Computed values

With rev-vdW-DF2, we obtain for Cr2OTeBr2 (Pmm2, no. 25) a computed band gap of 0.00 eV. With PBE, we obtain for K5NBr2 (P4/mmm) (at 1 GPa) a change in volume of -7.076 %. Calculations on Zr3SnO8 (C2/m, no. 12) with r²SCAN yield a density of 5.660 g/cm³, a mean distance to the nearest neighbour of 2.084 Å, a lattice constant a of 9.690 Å, a lattice constant b of 6.500 Å, a lattice constant c of 4.848 Å and a β of the conventional cell of 90.36 °. Calculations on a 2D sheet of GeSe (germanium selenide) (under an in-plane biaxial strain of +1%) with HSE06 (remark: doubtful) yield an electron affinity of 3.03 eV. Calculations on EuPdCdHg (F-43m, no. 216) with PBEsol yield a density of states within about 0.2 eV of the Fermi level of 1.310 states/eV per atom, a mean Fermi velocity of 2.803 10⁵ m/s, a spin polarisation near the Fermi level of 59.74 % and a largest spin moment on one atom of 6.488 μB. Calculations on CrW2CN2 (Amm2, no. 38) (uniaxial strain ∥ [100]: -0.5%) with PET-OMat-S (machine-learned potential) yield an energy relative to the unstrained cell of 0.580 meV/atom and a uniaxial stress, positive in tension of -3.783 GPa. With HSE06@PBE, we obtain for Ga2AlN3 (R3, no. 146) ((0001) biaxial strain, ε∥ = +2.4%, ε⊥ = 0) a computed band gap of 3.25 eV. In the lab, Ga2AlN3 (alloy, P63mc) shows a band gap of 4.09 eV (film, photoluminescence peak). With PET-OMat-S (machine-learned potential), we obtain for MnFe3Ge8 (C222, no. 21) (uniaxial strain ∥ [010]: -1%) a volume of 14.5 Å³/atom. With PBEsol, we obtain for TiW (Pm-3m) (+0.5% biaxial strain in the (001) plane) (remark: without LO-TO splitting) a highest zone-center phonon of 247 cm-1. Calculations on Mg3SeTe2 (P3m1) with r²SCAN yield a computed band gap of 2.48 eV. Calculations on ordered W0.25Mo0.75N (P-6m2, no. 187) with PBEsol yield a density of 10.99 g/cm³ and a mean distance to the nearest neighbour of 2.156 Å. With WC, we obtain for hexagonal cadmium telluride (P6_3mc, no. 186) a hole mass (harmonic mean over directions) of 0.164 m_e. Experimentally, CdTe (zincblende, F-43m) has a hole mass of 0.63 m_e (300 K). With PBEsol, we obtain for Cd2Mg6S5Se3 (P3m1) (+1.5% biaxial strain in the (0001) plane) a lattice constant a of 4.170 Å, a lattice constant c of 26.30 Å, a density of 3.220 g/cm³, a mean distance to the nearest neighbour of 2.490 Å, a shortest distance from S to its first shell of neighbours of 2.440 Å and a longest distance from S to its first shell of neighbours of 2.536 Å. Calculations on a 2D sheet of NbSSe with WC yield a density of states within about 0.2 eV of the Fermi level of 0.929 states/eV per atom. With PBEsol, we obtain for orthorhombic lanthanum tantalate (remark: doubtful) a hole mass (harmonic mean over directions) of 2.324 m_e. With GW (G0W0@LDA), we obtain for KNbO3 (potassium niobate) (Pm-3m, no. 221) ((001)-plane biaxial strain: +1%) a computed band gap of 2.51 eV.